First-principles data

According to PBEsol+DMFT, RhPd₂Pt₂ intermetallic (C2/m) has a largest screened d-shell local moment in the paramagnetic phase of 0.305 μ_B, a largest equal-time local magnetic moment of any d shell of 1.296 μ_B and a quasiparticle mass enhancement factor m*/m_b of 1.166.
According to r2SCAN+D3(BJ), Be2F3I (Cm) (+0.5% uniaxial strain along [010]) has a mean atomic volume of 19 Å3/atom.
According to SevenNet-l3i5 (machine-learned potential), RhAgCu5Al (Pmm2) has an enthalpy of formation of 0.0 eV atom⁻¹.
According to PBEsol, CdCoC4N4Se4 (I-4) has a net magnetization of 0.2 μ_B/atom.
At the HSE06+D3 level, In₂S₅Sc₂Se (Cm) shows a crystal density of 3.845 g cm⁻³, a nearest-neighbor distance averaged over all atoms of 2.471 Å, a length of lattice vector a of 19.82 Å, a cell length b of 3.865 Å, a lattice constant c of 6.693 Å and an angle β between the conventional lattice vectors a and c of 109.7 °.
At the HSE06 level, the indium aluminum antimonide InAlSb₂ (P3m1) shows an effective mass of electrons of 0.12 m₀.
According to PBEsol, Ge₆SiSn₅ (P3m1) has a mean atomic volume of 27 Å3/atom.
At the HSE06 level, Hf₄MoIr₃ intermetallic (I4/mmm) (remark: doubtful: it includes the strain energy of another functional's geometry) shows an enthalpy of formation of -0.9 eV atom⁻¹.
At the LDA level, the hafnium cobalt boride HfCo₃B₂ (P6/mmm) (at the lattice parameters of VCo₃B₂) shows a net magnetization of 0.0 μ_B/atom.
According to PBEsol, CdCl₆Ge (R-3) (remark: doubtful) has a hole eff. mass (directional harmonic avg.) of 1.800 m₀.
At the GLLB-SC level, BaSe (Pm-3m) shows a hole eff. mass (directional harmonic avg.) of 0.430 m₀.
According to MACE-MPA-0 (machine-learned potential), the yttrium cobalt iron germanide YCoFeGe₂ (I-4m2) has an arithmetic mean of the Voigt and Reuss shear moduli of 62.44 GPa, an E_VRH of 160.7 GPa, a second-order elastic constant C11 of 193.6 GPa, a second-order elastic constant C12 of 60.71 GPa, a second-order elastic constant C13 of 104.8 GPa and a second-order elastic constant C33 of 223.4 GPa.
At the PET-OMat-S (machine-learned potential) level, Ta8Re (I4/mmm) shows a compression modulus of 202 GPa.
At the PBEsol level, Cr₂Mn₃Al intermetallic (P4/mmm) shows an enthalpy of formation of -0.2 eV atom⁻¹.
According to PBEsol+DMFT, Hf7Mo (I4/mmm) has a largest screened d-shell local moment in the paramagnetic phase of 0.125 μ_B, a largest equal-time local magnetic moment of any d shell of 1.751 μ_B and a quasiparticle mass enhancement factor m*/m_b of 1.014.
At the r2SCAN level, CeZnCd intermetallic (P6₃/mmc) (at the lattice parameters of CeZnIn) shows a net magnetization of 0.5 μ_B/atom.
According to r2SCAN, Ni2ZrTi (C2/m) has a mean atomic volume of 15 Å3/atom.
At the N12 level, HfZrAl2N4 (R3m) shows a density of states within about 0.2 eV of the Fermi energy of 0.120 states/eV per atom.
According to LDA, the cadmium hafnium zirconium nitride Cd₂HfZrN₄ (Imma) (Imma chemical order, 62% hetero-pairs) (remark: doubtful: it includes the strain energy of another functional's geometry) has an enthalpy of formation of -1.2 eV atom⁻¹.
At the r2SCAN level, Bi₂IO₄Yb (P4/mmm) shows a second-order elastic constant C44 of 17.42 GPa, a Poisson's ratio from the Hill-averaged bulk and shear moduli of 0.265, a longitudinal wave speed c_L in a polycrystal of 3.101 km/s, a transverse elastic wave velocity in the polycrystal of 1.753 km/s and a Debye temperature from elastic wave velocities of 219.5 K.
At the PBEsol+DMFT level, Ag₂MnSe₄Si (I-4) (at the lattice parameters of Na₂MnSiSe₄) shows a largest screened d-shell local moment in the paramagnetic phase of 4.827 μ_B and a largest equal-time local magnetic moment of any d shell of 4.845 μ_B.
At the r2SCAN level, ZrTiVTe6 (Cm) (remark: not the ground state) shows a density of states within about 0.2 eV of the Fermi energy of 0.374 states/eV per atom, a spin polarisation of the electronic states near the Fermi level of 43.38 % and a maximum atom-resolved spin moment of 1.860 μ_B.
According to DSH, C₄H₅N₃O₅ (P-1) ((001) biaxial strain, ε = +1.5%) has a calculated band gap E_g of 5.6 eV.
At the PET-OMat-S (machine-learned potential) level, SrPtGa (P213) shows a mean atomic volume of 26 Å3/atom.
According to PBEsol+DMFT, TaNi2B4 (Immm) has a largest screened d-shell local moment in the paramagnetic phase of 0.066 μ_B, a largest equal-time local magnetic moment of any d shell of 1.057 μ_B and a quasiparticle mass enhancement factor m*/m_b of 1.178.
According to PBEsol+D3, chalcopyrite CuGaS₂ (I-42d) (uniaxially strained by -2% along [110]) has a hole eff. mass (directional harmonic avg.) of 0.377 m₀. Experimentally, unstrained CuGaS2 (I-42d) has a hole mass of 0.69 m_e (single crystal, Hall-effect analysis).
At the PBEsol level, Fe4Pt3Pd (C2/m) shows a net magnetization of 1.6 μ_B/atom.
According to HSE06, AgK₂LiO₄Pb (Cm) (at the lattice parameters of K₂NaLiPbO₄) has a calculated band gap E_g of 1.6 eV.
At the r2SCAN+D3(BJ) level, the tin oxide SnO (Cmce) (P = 4 GPa) shows a hole eff. mass (directional harmonic avg.) of 0.737 m₀.
At the r2SCAN level, InNbO₈P₂ (C2/m) shows a threshold energy for strong absorption (10 per micrometer) of 3.652 eV, a reflectivity at 589 nm of 12.54 %, a n(589 nm) of 2.096, a k (589 nm) of 0.016, a n(193 nm) of 1.591 and a k (193 nm) of 1.041.
At the LDA level, cinnabar (HgS) (P = 1 GPa) shows a calculated band gap E_g of 1.3 eV. Experimentally, HgS (cinnabar (alpha), P3121) at ambient pressure has a band gap of 2.1 eV (direct).
At the TM level, the yttrium scandium gallium nitride YSc₂GaN₄ (P1) (P1 chemical order, 50% hetero-pairs) (remark: doubtful: it includes the strain energy of another functional's geometry) shows a relative energy vs. the Cm ordering with 54% heteroatomic pairs of 10.66 meV atom⁻¹.